{"formula": "ScGaMgO4", "sg": "R3m", "xc": "SevenNet-l3i5+D3(BJ) (machine-learned potential)", "lowest zone-centre optic mode frequency (negative when imaginary) [1/cm]": 117.2}
{"formula": "Pb2ZrHfO6", "sg": "I4mm", "xc": "SCAN", "remark": "doubtful: it includes the strain energy of another functional's geometry", "formation enthalpy [eV atom⁻¹]": -2.81}
{"formula": "ZnMn3Te4", "sg": "P-3m1", "xc": "DFT (LDA)", "density of states within about 0.2 eV of the Fermi energy [states/eV per atom]": 0.748, "spin polarisation of the electronic states near the Fermi level [%]": -17.73, "max. atomic spin moment ms [μB]": 3.679}
{"formula": "Ta3CN2", "sg": "Amm2", "case": "-1% isotropic strain within the (001) plane", "xc": "MACE-MPA-0 (machine-learned potential)", "energy relative to the unstrained structure [meV/atom]": 2.389, "average in-plane normal stress (+ tensile, − compressive) [GPa]": -3.381}
{"formula": "ordered W0.5Mo0.5O3", "sg": "P4/n", "xc": "DFT-PBE", "volume per atom [Å³ per atom]": 14.2}
{"formula": "barium titanate", "sg": "Amm2", "xc": "DFT-PBEsol", "length of lattice vector a [Å]": 3.961, "lattice parameter b [Å]": 5.684, "lattice parameter c [Å]": 5.707, "density ρ [g cm⁻³]": 6.028, "mean NN distance [Å]": 2.071, "minimum distance from Ti to its nearest neighbors [Å]": 1.866, "measured": "a = 3.99, b = 5.669, c = 5.682 Å (diffraction, on the paper's own axes); BaTiO3 (P4mm): density = 6.08 g/cm³"}
{"formula": "La3Hg", "sg": "P63/mmc", "xc": "DFT-PBE", "remark": "doubtful: it includes the strain energy of another functional's geometry", "formation enthalpy [eV atom⁻¹]": -0.21}
{"formula": "ordered Ta0.5Nb0.5C", "sg": "P-6", "case": "under 2 GPa", "xc": "DFT-PBE", "length of lattice vector a [Å]": 5.281, "lattice parameter c [Å]": 6.014, "density ρ [g cm⁻³]": 10.22, "mean NN distance [Å]": 2.163, "minimum distance from Nb to its nearest neighbors [Å]": 2.149, "longest Nb–X distance (X = first-shell neighbor) [Å]": 2.198}
{"formula": "B11 TiAg", "sg": "P4/nmm", "xc": "DFT (LDA)", "remark": "doubtful", "density of states within about 0.2 eV of the Fermi energy [states/eV per atom]": 0.514, "mean carrier speed at the Fermi energy [10⁵ m/s]": 3.502}
{"formula": "antifluorite lithium telluride", "sg": "Fm-3m", "xc": "DFT (r2SCAN)", "low-frequency dielectric constant": 8.1}
{"formula": "brownmillerite Sr2In2O5", "sg": "Ima2", "xc": "SevenNet-0+D3(BJ) (machine-learned potential)", "volume per atom [Å³ per atom]": 15.8, "measured": "volume = 15.46 Å³/atom (diffraction)"}
{"formula": "LaInV2O8", "sg": "I-4m2", "case": "same cell size and shape as LaYV2O8", "xc": "DFT (r2SCAN)", "me* [m_e]": 1.67}
{"formula": "CsCl-type iron monosilicide", "xc": "DFT (r2SCAN)", "remark": "doubtful", "density of states within about 0.2 eV of the Fermi energy [states/eV per atom]": 0.174}
{"formula": "Lu2Bi2AsCl", "sg": "P3m1", "case": "under 4 GPa", "xc": "r2SCAN+D3(BJ)", "ΔV/V [%]": -8.662}
{"formula": "Zr3TiO8", "sg": "I-42m", "case": "-2% biaxial strain in the (110) plane", "xc": "DFT-PBEsol", "remark": "doubtful", "orientationally averaged effective hole mass (harmonic average) [m_e]": 1.633}
{"formula": "ordered GaP0.5As0.5", "sg": "Pmn21", "xc": "DFT (r2SCAN)", "bulk modulus K [GPa]": 80}